DFT results

LDA gives Te substituting for S (next to 1 Cd and 3 Zn) in CdZnS2 [P3m1] (1 in 18) (remark: doubtful: it includes the strain energy of another functional's geometry) an energy of substitution of 0.9 eV.

r2SCAN predicts that zircon-type hafnium silicate has a mean atomic volume of 11 A^3/atom. In the lab, it shows a volume of 10.73 Å³/atom (diffraction).

PBE predicts that the (100) surface of La4N2Se3 [Pnnm] (14.4 Å film) has a calculated band-gap energy of 0.5 eV.

PBE predicts that a neutral O vacancy in corundum-type In2O3 [R-3c] (30-atom cell, O-rich) has an energy of formation of 3.6 eV.

PBE+D3(BJ) gives a two-dimensional crystal of 3R-molybdenum disulfide [R3m, No. 160] (thickness 1 layer) a calculated smallest valence-to-conduction band gap at the same k-point of 1.786 eV.

PET-OMAD-S (machine-learned potential) gives In2PSb [R3m, No. 160] a frequency of the lowest Γ-point optical mode (negative values denote imaginary frequencies) of 39.95 1/cm.

PBE predicts that the (11-20) surface of Si2CGe [P3m1] (8.5 Å film) (remark: doubtful: it includes the strain energy of another functional's geometry) has a surface energy σ of 0.2 J/m2.

PBEsol gives the point defect V(Zn)^{0} in MgZnO2 [Cmmm, No. 65] (32-atom host supercell) a mean radial displacement of the defect's first coordination shell (positive outward) of 0.261 Å and a largest displacement of a host atom of 0.346 Å.

PBE predicts that In substituting for Ge (next to 2 Ge and 8 Mo) in Mo5Ge3 [I4/mcm] (16.7% In) has an electronic density of states near the Fermi level (within about 0.4 eV) of 0.630 states/eV per atom.

MACE-MPA-0 (machine-learned potential) gives Ti6AlInN2 [P4/mmm, No. 123] a ΔE_mix vs. Pm-3m Ti3AlN and Pm-3m Ti3InN of 1.919 meV atom⁻¹.

r2SCAN predicts that the (010) face of LaLuY2O6 [Cm, No. 8] (slab thickness = 3.6 Å) has an average nearest-neighbour interatomic distance of 2.142 Å, a film thickness (nucleus to nucleus) of 3.393 Å and a closest atom–atom distance of 2.052 Å.

r2SCAN predicts that a two-dimensional crystal of alpha-germanium selenide [Pnma, No. 62] (3 layers thick) has a calculated smallest valence-to-conduction band gap at the same k-point of 1.160 eV. Experimentally, GeSe (Pnma) has a smallest direct gap of 1.52 eV (nanostructure, 4 layers, diffuse reflectance).